DFT results

MoRhCu2 in P4/mmm, on the lattice of TiRhCu2 by r²SCAN => average nearest-neighbor distance ⟨dNN⟩ 2.555 Å, mean bond length between the Mo site and its 12 nearest neighbours 2.648 Å
Al4PAs2Sb in P-4m2 by PBEsol => bulk modulus 70 GPa
tetragonal IrV by r²SCAN => lattice parameter a 2.740 Å, lattice parameter c 3.636 Å, ρ 14.79 g/cm3, average nearest-neighbor distance ⟨dNN⟩ 2.657 Å [experimental value: a = 2.748, c = 3.651 Å (diffraction)]
Pt2Mo-type MoNi2 in Immm by PET-OMAD-S (machine-learned potential) => GH 109.3 GPa, Hill-averaged Young's modulus 284.8 GPa, Poisson's ratio νH in the Hill approximation 0.303, longitudinal sound velocity vl (polycrystalline) 6.242 km/s, shear sound speed (polycrystalline) 3.318 km/s, ΘD (elastic) 483.6 K
NbB4 in P63/mmc by PBEsol+DMFT => calculated VBM–CBM gap 0.0 eV
monoclinic Br2ClHRb4 in P2/m by HSE06 (remark: without LO-TO splitting) => highest-frequency Γ mode without LO–TO splitting 448 cm-1
triclinic Sb2Se5Si2Te in P1 by optPBE-vdW => atomic volume 29 A^3/atom
tetragonal AlAu2InSe4 in I-4 by HSE06 (remark: doubtful: it includes the strain energy of another functional's geometry) => formation enthalpy -0.5 eV atom⁻¹
α-Zn2V2O7 in C2/c, -1.5% uniaxial strain along [001], other dimensions held by r²SCAN => static dielectric constant ε0 9 [experimental value: unstrained Zn2V2O7 (C2/c): static permittivity = 9.67 (polycrystal, microwave dielectric measurement)]
rhombohedral CoGe4Ni in R-3m, at a pressure of 5 GPa by LDA => density of states within about 0.2 eV of the Fermi energy 0.287 states/eV per atom
B2 MnNi, -0.8% [110] uniaxial strain by PBEsol => density of states within about 0.2 eV of the Fermi energy 0.778 states/eV per atom, ⟨vF⟩ 3.265 10⁵ m/s, DOS spin polarization near EF -63.43 %, max. atomic spin moment ms 3.422 μB, strain energy -0.113 meV atom⁻¹, σ (uniaxial, tension positive) -0.415 GPa
tetragonal HfRu4V3 in P4/mmm by AM05 => density of states within about 0.2 eV of the Fermi energy 1.205 states/eV per atom, DOS spin polarization near EF 40.86 %, max. atomic spin moment ms 0.972 μB
LaYS3 in Cmcm by r²SCAN => atomic volume 25 A^3/atom
YScO2H2 in P-4m2 by r²SCAN => static dielectric constant ε0 20
Cs2PtS2 in Immm by HSE12s+SOC => atomic volume 29 A^3/atom
tetragonal H5IrSr2 in I4mm, +3.6% [001] uniaxial strain, lateral dimensions fixed by LDA (remark: without LO-TO splitting) => highest-frequency Γ mode without LO–TO splitting 1976 cm-1
In2S2Te in Immm by PET-OMat-S (machine-learned potential) (remark: without LO-TO splitting) => highest-frequency Γ mode without LO–TO splitting 267 cm-1
orthorhombic AsNbP2Ta2 in Amm2 by LAK => density of states within about 0.2 eV of the Fermi energy 0.152 states/eV per atom
Cu2InGaO4 in P2/m by PBEsol => atomic volume 12 A^3/atom
orthorhombic AgBiCl2S in Cmcm by PBEsol => bulk modulus 48 GPa
cubic CuInTiZn in F-43m by r²SCAN => ρ 7.723 g/cm3, average nearest-neighbor distance ⟨dNN⟩ 2.731 Å, lattice parameter a 6.306 Å, mean bond length between the Cu site and its 8 nearest neighbours 2.731 Å
Ta3CuZn2 in P4/mmm by PET-OMat-S (machine-learned potential) => lowest optical-branch frequency at the BZ center (negative for an imaginary mode) 76.09 cm-1
Cs2LiAlH6 in P-3m1 by LDA => orientationally averaged electronic relative permittivity εr,∞ 3.573, direction-averaged n(0) 1.890, ne − no 0.012
orthorhombic Al5AsPSb3 in Imm2, at a pressure of 1 GPa by r²SCAN => atomic volume 26 A^3/atom
orthorhombic Be2SnTe5Zn2 in Imm2 by MACE-MPA-0 (machine-learned potential) (remark: doubtful: the cell is unstable against strain in DFT) => bulk modulus 38 GPa
Pd2InF8 in C2/m, -1% uniaxial strain along [010] by LDA => atomic volume 12 A^3/atom
Ti6AgAl in P-6m2 by PBEsol (remark: without LO-TO splitting) => highest-frequency Γ mode without LO–TO splitting 306 cm-1
cubic InPt4Y in F-43m by PBEsol => lowest optical-branch frequency at the BZ center (negative for an imaginary mode) -43.91 cm-1
HfSi in Cmcm, on the lattice of TiSi by r²SCAN => electrical resistivity at 300 K 7 μΩ-cm
hexagonal C2GaPTi4 in P-6m2 by PBEsol => elastic modulus C33 302.5 GPa, elastic modulus C44 135.7 GPa, Poisson's ratio νH in the Hill approximation 0.223, longitudinal sound velocity vl (polycrystalline) 7.876 km/s, shear sound speed (polycrystalline) 4.705 km/s, ΘD (elastic) 662.5 K
1T-PtS2 by r2SCAN+D3(BJ) => atomic volume 18 A^3/atom [experimental value: volume = 18.26 Å³/atom (diffraction)]
tetragonal InIr2Sn in P4/mmm by BEEF-vdW (remark: doubtful) => ⟨vF⟩ 7.992 10⁵ m/s